| crystal | space group | system | method | remark | result | experiment |
|---|---|---|---|---|---|---|
| Sc5NO5 | C2/m | point defect V(Sc)^0 (site 3 of 3), cell size N_atoms = 33 | DFT (PBEsol) | - | electronic density of states near the Fermi level (within about 0.4 eV) 0.191 states/eV per atom | - |
| CrO2F2 (chromyl fluoride) | P2_1/c | point defect Se(O) (site 1 of 2), 1 of 16 replaced | vdW-DF-cx | doubtful: it includes the strain energy of another functional's geometry | substitution energy 2.35 eV | - |
| Zr2Co2Sn | P4/mbm | (100) surface, 10.6 Å film | DFT (PBEsol) | - | work function 3.54 eV | - |
| Zr5Al2Sb | Fmmm | point defect Sn(Sb), 1 of 4 replaced | DFT (r2SCAN) | - | substitution energy 0.77 eV | - |
| AlB2N2P | I-4m2 | (100) surface, 7.4 Å film | DFT (PBEsol) | - | surface formation energy 1.57 J/m^2 | - |
| CaZnAs | C2/m | - | DFT (r2SCAN) | - | cell parameter a 10.03 Å; b-axis length 4.215 Å; lattice parameter c 6.534 Å; volumetric mass density 4.407 g cm⁻³; mean NN distance 2.678 Å; lattice angle β of the conventional cell 100.3 ° | - |
| CdBiAsO5 | P-1 | - | LAK | doubtful: it includes the strain energy of another functional's geometry | formation energy -1.55 eV atom⁻¹ | - |
| PtZnIn | - | (110) surface slab, ≈11 Å thick, In → Ga substitution at the outermost In sites | HISS | doubtful | electronic density of states near the Fermi level (within about 0.2 eV) 0.378 states/eV per atom | - |
| NiSn2 | Fm-3m | point defect V(Ni)^0, cell size N_atoms = 24 | rev-vdW-DF2 | doubtful | electronic density of states near the Fermi level (within about 0.4 eV) 0.399 states/eV per atom | - |
| ZrW2O8 (zirconium tungstate) | Pmn2_1 | point defect V(W)^0 (site 2 of 2), 44-site supercell, all Δμ = 0 relative to the elemental phases | DFT (PBEsol) | - | defect formation energy 12.95 eV | - |
| TiNi2Cu | Pmmn | (001) surface, 13.1 Å film | DFT (LDA) | - | work function 4.45 eV | - |
| B1 scandium monosulfide | - | point defect Li(Sc), x_Li = 6.25% | MS2 | - | electronic density of states near the Fermi level (within about 0.4 eV) 0.476 states/eV per atom | - |
| TiCu2Al | P4mm | point defect Hf(Ti) (site 2 of 3), 1 of 12 replaced | DFT (PBEsol) | - | electronic density of states near the Fermi level (within about 0.4 eV) 0.462 states/eV per atom | - |
| GeSi7 | P1 | neutral Ge-on-Si antisite (site 5 of 14), 32-atom cell | M11 | - | calculated width of the largest electronic gap close to E_F 5.390 eV; calculated energy separation between the highest filled and lowest empty states 5.390 eV | - |
| BaZnOS | P3m1 | Cl substituting for O, 1 in 9 | LAK | - | calculated width of the largest electronic gap close to E_F 2.771 eV; calculated energy separation between the highest filled and lowest empty states 0.000 eV | undoped BaZnOS (orthorhombic): band gap = 3.9 eV |
| Bi2Se2Te(1 0 0) surface | Immm | t_film = 8.5 Å | HSE12s | - | calculated band gap 1.56 eV | bulk Bi2Se2Te (alloy, R-3m): band gap = 0.25 eV (ARPES at 10-80 K) |